At the DFT (LDA) level, ordered Si₀.₅Ge₀.₅ (Pm, monoclinic) shows a transverse acoustic velocity vT in polycrystalline form of 3.848 km s⁻¹ and a θD from elastic constants of 462.3 K.
According to DFT-PBE, Pb5SeTe4 (C2/m) has a formation energy per atom of -0.44 eV atom⁻¹.
According to GW (G0W0 from PBE), CsRbSnF₆ (P3m1, trigonal) has a theoretical bandgap of 9.31 eV.
According to DFT-PBE, Heusler MnNi₂Sn (Fm3̄m, cubic) has a bulk elastic modulus of 142 GPa.
At the DFT-PBE level, BaSc₂ZrS₄ (C2/m, monoclinic) ((001) biaxial strain, ε = +1.5%) shows a lattice parameter along the a axis of 12.27 Å, a lattice parameter b of 3.782 Å, a c lattice constant of 7.954 Å, a crystallographic density Dx of 4.070 g/cc, an average nearest-neighbor distance ⟨dNN⟩ of 2.616 Å and a shortest Zr–X distance (X in the first shell) of 2.684 Å.
According to PBE+D3(BJ), ordered In₀.₅Ga₀.₅S (R3m, rhombohedral) (with the lattice vectors of InGaSe₂) has a lowest zone-centre optic mode frequency (negative when imaginary) of 54.65 cm⁻¹.
At the MACE-MPA-0 (machine-learned potential) level, Fe₂Au₃Ni₃ (P4̄m2, tetragonal) shows a Voigt–Reuss–Hill shear modulus of 51.15 GPa, a VRH-averaged elastic modulus E of 138.8 GPa, a C11 of 197.1 GPa, a C12 of 150.9 GPa, a C13 of 136.0 GPa and a C33 of 214.2 GPa.
According to optB88-vdW, Mo₃TaS₈ (P6̄m2, hexagonal) has an average volume per atom of 18.7 Å³ per atom.
At the DFT-PBE level, Ba₂OI₂ (Ibam, orthorhombic) shows a lattice parameter along the a axis of 7.787 Å, a lattice parameter b of 14.03 Å, a c lattice constant of 6.889 Å, a crystallographic density Dx of 4.806 g/cc and an average nearest-neighbor distance ⟨dNN⟩ of 2.981 Å. In experiments on Ba2OI2 (Ibam), a = 7.492, b = 13.909, c = 6.747 Å (re-indexed published powder X-ray pattern, on the paper's own axes).
At the DFT-PBEsol level, Y₂Sc₂GaN₅ (C2/m, monoclinic) (with the lattice vectors of Y₂Sc₂InN₅) shows a hole effective mass mh* harmonically averaged over directions of 0.446 mₑ.
At the DFT-PBE level, ordered Mg₀.₅Zn₀.₅O (Pm, monoclinic) shows a hole effective mass mh* harmonically averaged over directions of 0.930 mₑ.
At the DFT-PBE level, ordered Sn₀.₁₂₅Si₀.₈₇₅ (Pmm2, orthorhombic) shows a crystallographic density Dx of 2.965 g/cc, an average nearest-neighbor distance ⟨dNN⟩ of 2.395 Å, a lattice parameter along the a axis of 3.962 Å, a lattice parameter b of 7.935 Å, a c lattice constant of 5.617 Å and an average distance from the Sn site to its 4 nearest neighbors of 2.573 Å.